When Sr3Ca5Mn7FeO24 in Cm, no. 8 is calculated with r²SCAN+U, the calculated E_gap is 0.00 eV. We ran DFT-r2SCAN on Sr2MnPd3Sn4 in P-4m2, no. 115 and found that its calculated E_gap is 0.00 eV. When Tl2CeSe3 in C2/m is calculated with r²SCAN+rVV10, the calculated E_gap is 0.47 eV. We ran DFT-HSE06 on AcAl3(BO3)4 in R32 and found that its calculated E_gap is 7.23 eV. We ran DFT-HSE06 on NiFeTe3 in P-6c2, no. 188 and found that its calculated E_gap is 0.00 eV. When Pu2AsI2 in P-3m1, no. 164 is calculated with DFT-HSE06, the calculated E_gap is 0.00 eV. We ran DFT-HSE06 on RbTb2CuS4 in Cmcm (remark: 4f levels left out) and found that its calculated E_gap is 1.92 eV. When KCu3F9 in Amm2, no. 38 is calculated with DFT-HSE06, the calculated E_gap is 0.00 eV. We ran DFT-HSE06 on Cs2AgH3 in C2/c, no. 15 and found that its calculated E_gap is 2.85 eV. We ran DFT-r2SCAN on ZrMnSi2 in Immm and found that its calculated E_gap is 0.00 eV. When CsTlTiSe3 in C2/m, no. 12 is calculated with r²SCAN+rVV10, the calculated E_gap is 1.55 eV. We ran DFT-HSE06 on C2H6N2S in P-1, no. 2 and found that its calculated E_gap is 4.95 eV. We ran DFT-HSE06 on ZnGa2Te3Se in P1, no. 1 and found that its calculated E_gap is 1.82 eV. When Ba3MgPa2O9 in P-3m1, no. 164 is calculated with DFT-HSE06, the calculated E_gap is 5.04 eV. We ran r²SCAN+rVV10 on Sr3PtBi3 in C2/m, no. 12 and found that its calculated E_gap is 0.00 eV. When RbCeTeCl2 in Cmcm, no. 63 is calculated with DFT-HSE06, the calculated E_gap is 1.93 eV. When Cs3OCl in Pnma, no. 62 is calculated with DFT-HSE06, the calculated E_gap is 3.06 eV. When Ca4Al6WO16 in I-43m, no. 217 is calculated with DFT-r2SCAN, the calculated E_gap is 4.50 eV. We ran DFT-HSE06 on AgBiP2Se6 in R-3, no. 148 and found that its calculated E_gap is 2.05 eV. Experiment gives it a band gap of 1.44 eV (single crystal, optical transmission). We ran DFT-HSE06 on BaSn3S4 in Pm and found that its calculated E_gap is 1.26 eV. When C24H40O6 in P-1, no. 2 is calculated with DFT-HSE06, the calculated E_gap is 5.79 eV. We ran DFT-HSE06 on NaTl2Cu2F7 in I4/mmm, no. 139 and found that its calculated E_gap is 2.60 eV. When Ta2O5 in Pmmn, no. 59 is calculated with DFT-HSE06, the calculated E_gap is 3.85 eV. As measured, Ta2O5 (phase not stated) has a band gap of 3.9 eV. We ran r²SCAN+rVV10 on BaSrAu in C2/m and found that its calculated E_gap is 0.00 eV. When C21H14F2O2 in P-1, no. 2 is calculated with DFT-HSE06, the calculated E_gap is 3.09 eV. When Cu2Ta4O11 in C2/c is calculated with DFT-HSE06, the calculated E_gap is 2.52 eV. We ran r²SCAN+rVV10 on Tl4SbBr7 in C2/m and found that its calculated E_gap is 0.94 eV. We ran DFT-HSE06 on CsCePo2 in R-3m, no. 166 and found that its calculated E_gap is 1.95 eV. We ran DFT-HSE06 on CsTiP2S8 in Cc and found that its calculated E_gap is 2.43 eV. We ran DFT-r2SCAN on AgCrHfS4 in P2/m, no. 10 and found that its calculated E_gap is 1.15 eV. We ran DFT-HSE06 on AuSbTe4 in C2/m, no. 12 and found that its calculated E_gap is 0.00 eV. We ran DFT-r2SCAN on Ca7NbSi4O17F in Pc and found that its calculated E_gap is 4.39 eV.